First-principles data

lead oxide PbO2 (P-1); r2SCAN meta-GGA; elastic shear modulus 26 GPa; Young's modulus E 64 GPa
orthorhombic CaTiO3 (Pnma); GGA-PBEsol; density ρ 4.10 g/cm3; energy relative to competing phases -30 meV/atom [measured: density = 4.1 g/cm³ (293 K)]
tin molybdenum oxide SnMo2O8 (P-3m1); evGW0 from r²SCAN; minimum vertical QP gap in eigenvalue-only self-consistent GW with fixed W (evGW0) 6.52 eV
Nb-Ni-Al compound Nb3Ni6Al2 (Im-3m), (310) slab, non-spin-polarized; r2SCAN meta-GGA; E_surf 2.56 J/m^2
radium titanium nitride RaTiN2 (P4/nmm); r²SCAN+rVV10; density ρ 7.52 g/cm3; energy relative to competing phases -100 meV/atom; cohesive energy per atom 5.50 eV/atom
cesium mercury carbide Cs2Hg3C22 (Cmmm); r2SCAN meta-GGA; cell volume per atom 14.0 Å^3/atom
cesium copper vanadium telluride CsCu2VTe4 (Ama2); r2SCAN meta-GGA; net magnetic moment μ 0.00 μB/atom
Be4Hg14GdLiSe20(101) (P1); r²SCAN+rVV10; E_surf 0.44 J/m^2
scandium vanadium carbide Sc3V11C12 (R-3), pH: 7; a Pourbaix diagram (r²SCAN, with tabulated energies of ions and oxides); Pourbaix decomposition energy at pH 7 and 0 V 1.23 eV/atom; fraction of non-O, non-H atoms dissolved or released as gas at pH 7 and 0 V 46 %; volume of O-bearing solid corrosion products normalized to the volume of material consumed (pH 7, 0 V) 1.4
indium gallium selenide InGaSe3 (P31c); r²SCAN+rVV10; net magnetic moment μ 0.00 μB/atom
strontium thallium hydride Sr5Tl3H (I4/mcm); r2SCAN meta-GGA; cell volume per atom 33.9 Å^3/atom
Cu4Mo5O17 (P-1), neutral O vacancy, O-rich; r2SCAN meta-GGA; defect formation energy 3.66 eV